{"formula": "PbMnZnF6", "sg": "P312", "xc": "DFT (PBEsol)", "lattice constant a [Å]": 5.456, "lattice constant c [Å]": 5.182, "density [g/cm³]": 5.487, "mean distance to the nearest neighbour [Å]": 2.097}
{"formula": "ordered InSe0.5S0.5", "sg": "R3m", "xc": "r²SCAN+D3(BJ)", "lattice constant a [Å]": 3.948, "lattice constant c [Å]": 24.86, "density [g/cm³]": 5.058, "mean distance to the nearest neighbour [Å]": 2.583}
{"formula": "Ge2Ta2W", "sg": "P4/mbm", "xc": "r2SCAN meta-GGA", "lattice constant a [Å]": 6.685, "lattice constant c [Å]": 3.591, "density [g/cm³]": 14.30, "mean distance to the nearest neighbour [Å]": 2.595, "shortest distance from W to its first shell of neighbours [Å]": 2.595, "longest distance from W to its first shell of neighbours [Å]": 2.595}
{"formula": "N2Sc3Y", "sg": "P63/mmc", "case": "(0001)-plane biaxial strain: -1.2%", "xc": "r2SCAN meta-GGA", "lattice constant a [Å]": 3.206, "lattice constant c [Å]": 22.35, "density [g/cm³]": 4.202, "mean distance to the nearest neighbour [Å]": 2.378, "shortest distance from N to its first shell of neighbours [Å]": 2.195, "longest distance from N to its first shell of neighbours [Å]": 2.284}
{"formula": "Bi2Ge3O9", "sg": "P63/m", "xc": "r²SCAN+D3(BJ)", "lattice constant a [Å]": 6.957, "lattice constant c [Å]": 9.853, "density [g/cm³]": 6.272, "mean distance to the nearest neighbour [Å]": 1.800, "shortest distance from O to its first shell of neighbours [Å]": 1.735, "longest distance from O to its first shell of neighbours [Å]": 1.780, "lab value": "a = 7.006, c = 9.786 Å (diffraction)"}
{"formula": "RbPbAs", "sg": "P63mc", "xc": "HSE06 hybrid DFT", "lattice constant a [Å]": 4.320, "lattice constant c [Å]": 13.26, "density [g/cm³]": 5.695, "mean distance to the nearest neighbour [Å]": 3.013}
{"formula": "C2H9N11O8", "sg": "C2/c", "case": "under 1.5 GPa pressure", "xc": "r²SCAN+D3(BJ)", "lattice constant a [Å]": 11.38, "lattice constant b [Å]": 8.053, "density [g/cm³]": 2.052, "mean distance to the nearest neighbour [Å]": 1.142, "shortest distance from C to its first shell of neighbours [Å]": 1.310, "longest distance from C to its first shell of neighbours [Å]": 1.368, "lab value": "C2H9N11O8 (C2/c): a = 11.892, b = 8.131, c = 13.038 Å (295 K, X-ray diffraction, on the paper's own axes)"}
{"formula": "HfMg3Zr2", "sg": "I4/mmm", "xc": "r2SCAN meta-GGA", "lattice constant a [Å]": 4.948, "lattice constant c [Å]": 21.07, "density [g/cm³]": 5.587, "mean distance to the nearest neighbour [Å]": 3.023, "shortest distance from Mg to its first shell of neighbours [Å]": 3.019, "longest distance from Mg to its first shell of neighbours [Å]": 3.043}
{"formula": "Al2Ga2N7Sc3", "sg": "R3m", "case": "uniaxial strain ∥ [11-20]: +1.2%", "xc": "HSE06 hybrid DFT", "lattice constant a [Å]": 3.040, "lattice constant c [Å]": 51.67, "density [g/cm³]": 5.097, "mean distance to the nearest neighbour [Å]": 2.113, "shortest distance from Ga to its first shell of neighbours [Å]": 2.095, "longest distance from Ga to its first shell of neighbours [Å]": 2.162}
{"formula": "MoTaS2Se2", "sg": "P-6m2", "case": "-1.6% biaxial strain in the (0001) plane", "xc": "r²SCAN+D3(BJ)", "lattice constant a [Å]": 3.258, "lattice constant c [Å]": 12.66, "density [g/cm³]": 7.117, "mean distance to the nearest neighbour [Å]": 2.484, "shortest distance from Ta to its first shell of neighbours [Å]": 2.452, "longest distance from Ta to its first shell of neighbours [Å]": 2.452}
{"formula": "N6TaTiZr4", "sg": "Amm2", "case": "(100)-plane biaxial strain: +1%", "xc": "r2SCAN meta-GGA", "lattice constant a [Å]": 5.417, "lattice constant b [Å]": 3.141, "lattice constant c [Å]": 16.32, "density [g/cm³]": 8.106, "mean distance to the nearest neighbour [Å]": 2.231, "shortest distance from Ti to its first shell of neighbours [Å]": 2.219}
{"formula": "CaMgCo2Si2", "sg": "P-3m1", "case": "at 6 GPa", "xc": "r2SCAN meta-GGA", "lattice constant a [Å]": 3.974, "lattice constant c [Å]": 6.646, "density [g/cm³]": 4.356, "mean distance to the nearest neighbour [Å]": 2.453, "shortest distance from Mg to its first shell of neighbours [Å]": 2.476, "longest distance from Mg to its first shell of neighbours [Å]": 2.676}
{"formula": "beryllium dibromide", "sg": "Ibam", "xc": "r²SCAN+D3(BJ)", "lattice constant a [Å]": 5.512, "lattice constant b [Å]": 10.40, "lattice constant c [Å]": 5.526, "density [g/cm³]": 3.540, "mean distance to the nearest neighbour [Å]": 2.189, "lab value": "a = 5.569, b = 10.405, c = 5.543 Å (diffraction, on the paper's own axes), density = 3.465 g/cm³ (orthorhombic, 298 K)"}
{"formula": "BaBi2O6", "sg": "P-31m", "case": "under 7.5 GPa pressure", "xc": "r2SCAN meta-GGA", "lattice constant a [Å]": 5.554, "lattice constant c [Å]": 5.393, "density [g/cm³]": 7.506, "mean distance to the nearest neighbour [Å]": 2.153, "mean distance from the Ba site to its 6 nearest neighbours [Å]": 2.613, "lab value": "BaBi2O6 (P-31m) at ambient pressure: a = 5.575, c = 5.738 Å (synchrotron powder XRD)"}
{"formula": "MgVCo4Ga2", "sg": "P4/mmm", "xc": "r2SCAN meta-GGA", "lattice constant a [Å]": 4.070, "lattice constant c [Å]": 5.728, "density [g/cm³]": 7.884, "mean distance to the nearest neighbour [Å]": 2.467}
{"formula": "Al4Fe2Mn", "sg": "R-3m", "case": "under 15 GPa pressure", "xc": "DFT (PBEsol)", "remark": "doubtful", "lattice constant a [Å]": 4.031, "lattice constant c [Å]": 17.90, "density [g/cm³]": 5.429, "mean distance to the nearest neighbour [Å]": 2.361, "shortest distance from Mn to its first shell of neighbours [Å]": 2.426, "longest distance from Mn to its first shell of neighbours [Å]": 2.632}
{"formula": "Hf3N8Si3", "sg": "C2", "case": "(001)-plane biaxial strain: +0.5%", "xc": "r2SCAN meta-GGA", "lattice constant a [Å]": 9.314, "lattice constant b [Å]": 7.373, "lattice constant c [Å]": 6.600, "density [g/cm³]": 7.443, "mean distance to the nearest neighbour [Å]": 1.796, "shortest distance from Si to its first shell of neighbours [Å]": 1.695}
{"formula": "AlAsSSi", "sg": "P3m1", "case": "(0001)-plane biaxial strain: +1%", "xc": "HSE06+D3", "lattice constant a [Å]": 3.664, "lattice constant c [Å]": 7.960, "density [g/cm³]": 2.907, "mean distance to the nearest neighbour [Å]": 2.349, "shortest distance from Al to its first shell of neighbours [Å]": 2.322, "longest distance from Al to its first shell of neighbours [Å]": 2.425}
{"formula": "O5SeSn", "sg": "C2/c", "xc": "r2SCAN meta-GGA", "lattice constant a [Å]": 6.996, "lattice constant b [Å]": 8.791, "lattice constant c [Å]": 7.185, "density [g/cm³]": 4.582, "mean distance to the nearest neighbour [Å]": 1.733, "β of the conventional cell [°]": 114.4}
{"formula": "NbW2Mo4", "sg": "C2/m", "case": "-0.8% uniaxial strain along [001]", "xc": "r2SCAN meta-GGA", "lattice constant a [Å]": 18.31, "lattice constant b [Å]": 4.505, "lattice constant c [Å]": 2.730, "density [g/cm³]": 12.51, "mean distance to the nearest neighbour [Å]": 2.719, "shortest distance from Mo to its first shell of neighbours [Å]": 2.712}
{"formula": "Al5Co4Mo", "sg": "P4/mmm", "case": "(001)-plane biaxial strain: +1.2%", "xc": "r2SCAN meta-GGA", "lattice constant a [Å]": 2.854, "lattice constant c [Å]": 14.95, "density [g/cm³]": 6.367, "mean distance to the nearest neighbour [Å]": 2.479, "shortest distance from Co to its first shell of neighbours [Å]": 2.435, "longest distance from Co to its first shell of neighbours [Å]": 2.464}
{"formula": "COSe", "sg": "R3m", "case": "under 1 GPa pressure", "xc": "HSE06+D3", "lattice constant a [Å]": 6.233, "lattice constant c [Å]": 5.892, "density [g/cm³]": 2.688, "mean distance to the nearest neighbour [Å]": 1.339, "shortest distance from C to its first shell of neighbours [Å]": 1.159, "longest distance from C to its first shell of neighbours [Å]": 1.159}
{"formula": "CdO4Sn3", "sg": "I4mm", "case": "under 8 GPa pressure", "xc": "HSE06+D3", "lattice constant a [Å]": 5.240, "lattice constant c [Å]": 8.587, "density [g/cm³]": 7.501, "mean distance to the nearest neighbour [Å]": 2.148, "shortest distance from Cd to its first shell of neighbours [Å]": 2.251, "longest distance from Cd to its first shell of neighbours [Å]": 2.251}
{"formula": "CaFe2Si2", "sg": "I4/mmm", "case": "uniaxial strain ∥ [001]: -1%", "xc": "DFT (PBEsol)", "lattice constant a [Å]": 3.901, "lattice constant c [Å]": 9.749, "density [g/cm³]": 4.656, "mean distance to the nearest neighbour [Å]": 2.417, "shortest distance from Fe to its first shell of neighbours [Å]": 2.259, "longest distance from Fe to its first shell of neighbours [Å]": 2.259, "lab value": "unstrained CaFe2Si2 (I4/mmm): a = 3.939 Å (powder X-ray diffraction)"}
{"formula": "nickel tungsten oxide", "sg": "P2/c", "xc": "r2SCAN meta-GGA", "remark": "not the ground state", "lattice constant a [Å]": 4.583, "lattice constant b [Å]": 5.661, "lattice constant c [Å]": 4.903, "density [g/cm³]": 8.003, "mean distance to the nearest neighbour [Å]": 1.874, "β of the conventional cell [°]": 90.16, "lab value": "a = 4.599, c = 4.907 Å (monoclinic wolframite, diffraction, on the paper's own axes)"}
{"formula": "MnMo2TiV4", "sg": "Pmmn", "case": "(001)-plane biaxial strain: -0.8%", "xc": "r2SCAN meta-GGA", "lattice constant a [Å]": 2.993, "lattice constant b [Å]": 4.347, "lattice constant c [Å]": 16.93, "density [g/cm³]": 7.516, "mean distance to the nearest neighbour [Å]": 2.529, "shortest distance from Ti to its first shell of neighbours [Å]": 2.639}
{"formula": "AgBa2O4Y", "sg": "P4/mmm", "case": "under 5 GPa pressure", "xc": "HSE06 hybrid DFT", "lattice constant a [Å]": 4.242, "lattice constant c [Å]": 8.454, "density [g/cm³]": 5.844, "mean distance to the nearest neighbour [Å]": 2.240, "shortest distance from O to its first shell of neighbours [Å]": 1.973, "longest distance from O to its first shell of neighbours [Å]": 2.121}
{"formula": "CuPt-ordered InAs0.5Sb0.5", "xc": "r2SCAN meta-GGA", "lattice constant a [Å]": 4.480, "lattice constant c [Å]": 21.98, "density [g/cm³]": 5.558, "mean distance to the nearest neighbour [Å]": 2.697}
{"formula": "CoNi2Y", "sg": "R3m", "xc": "DFT (PBE)", "lattice constant a [Å]": 4.946, "lattice constant c [Å]": 48.80}
{"formula": "CdHg2S2Se", "sg": "Cmc21", "case": "at 4.5 GPa", "xc": "HSE06 hybrid DFT", "lattice constant a [Å]": 12.44, "lattice constant b [Å]": 7.181, "lattice constant c [Å]": 6.784, "density [g/cm³]": 7.200, "mean distance to the nearest neighbour [Å]": 2.517, "shortest distance from Se to its first shell of neighbours [Å]": 2.600}
{"formula": "Al2Fe4Pt", "sg": "R-3m", "case": "under 2 GPa pressure", "xc": "DFT (PBEsol)", "lattice constant a [Å]": 4.033, "lattice constant c [Å]": 18.01, "density [g/cm³]": 9.278, "mean distance to the nearest neighbour [Å]": 2.428, "mean distance from the Pt site to its 8 nearest neighbours [Å]": 2.538}
{"formula": "B2 AlIr", "sg": "Pm-3m", "case": "under 8 GPa pressure", "xc": "r2SCAN meta-GGA", "lattice constant a [Å]": 2.965, "density [g/cm³]": 13.97, "mean distance to the nearest neighbour [Å]": 2.567, "shortest distance from Ir to its first shell of neighbours [Å]": 2.567, "longest distance from Ir to its first shell of neighbours [Å]": 2.567, "change in volume [%]": -2.912, "lab value": "AlIr (B2, Pm-3m) at ambient pressure: a = 2.987 Å (Ir-rich, nominal 49 at.% Al, powder metallurgy alloy, XRD); AlIr (Pm-3m) at ambient pressure: density = 13.709 g/cm³ (X-ray)"}